We ran SevenNet-0 (machine-learned potential) on zirconium orthogermanate (space group P2₁2₁2, orthorhombic) and found that its heat of formation is -2.4 eV/atom.
When yttrium monosulphide (space group Fm3̄m, cubic) (in the LaS lattice) is calculated with optB88-vdW, the elastic tensor component C44 is 11.30 GPa, the VRH Poisson's ratio is 0.263, the isotropic aggregate V_P is 3.791 km s⁻¹, the aggregate shear-wave velocity V_S is 2.150 km s⁻¹ and the θ_D from elastic constants is 241.4 K. Measurements on unstrained YS (Fm-3m) find a C44 of 30 GPa, a transverse speed of sound of 3.181 km/s (single crystal, isotropic average of ultrasonic single-crystal elastic constants) and a Debye temperature of 358 K (single crystal, calorimetric, low-temperature specific heat). Measurements on unstrained YS (NaCl type, Fm-3m) find a Poisson's ratio of 0.284 (polycrystal) and a longitudinal speed of sound of 5794 m/s (polycrystal).
We ran PBEsol on RuFeS₄ (space group P2/m, monoclinic) (remark: doubtful) and found that its average electronic part of the relative permittivity is 19.17 and its isotropically averaged refractive index n(λ → ∞) is 4.379.
When a two-dimensional structure of boron nitride (biaxial in-plane strain ε = +3%) is calculated with PBE, the average nearest-neighbor distance ⟨d_NN⟩ is 1.493 Å, the z_max − z_min of the atomic positions is 0.000 Å, the minimum first-shell distance around N is 1.493 Å and the maximum first-shell bond length around nitrogen is 1.493 Å.
When Bi2IrCoO6 (space group P4mm) is calculated with HSE06, the net magnetization is 0.1 μB per atom.
When AsNbO₄ (space group P4̄m2, tetragonal) (in the SbNbO₄ lattice) is calculated with PBEsol, the D(E) averaged from about 0.2 eV below to about 0.2 eV above E_F is 0.057 states/eV per atom.
We ran PBE on TaCoTi (space group P3m1, trigonal) and found that its crystal density is 10.54 g/cm3, its average nearest-neighbor distance ⟨d_NN⟩ is 2.612 Å, its cell parameter a is 4.285 Å, its c lattice constant is 2.850 Å and its mean Ti-site bond distance (CN = 8) is 2.720 Å.
We ran MACE-MPA-0 (machine-learned potential) on Cd₂Zn₂S₃Se (space group P3m1, trigonal) (uniaxial strain ∥ [0001]: +1.5%) and found that its elastic strain energy is 1.427 meV atom⁻¹ and its stress along the uniaxial loading direction (positive for tension) is 1.274 GPa.
We ran PBEsol on Sr₂PbSnO₆ (space group Fm3̄m, cubic) and found that its softest optical mode frequency at q = 0 (negative if unstable) is -204.9 cm⁻¹.
We ran PBE on NbMoCN (space group P3m1, trigonal) and found that its softest optical mode frequency at q = 0 (negative if unstable) is 193.7 cm⁻¹.
When boron monoarsenide (space group P6₃/mmc, hexagonal) is calculated with LDA, the mean atomic volume is 18 Å³/atom. Experiment gives BAs (F-43m) a volume of 13.63 Å³/atom (diffraction).
We ran r²SCAN on CaFe2S4 (space group I41/amd) (at 9 GPa) (remark: doubtful: the average over energy may be far from the value at the Fermi level itself, and can even change the other way) and found that its D(E) averaged from about 0.4 eV below to about 0.4 eV above E_F is 0.219 states/eV per atom.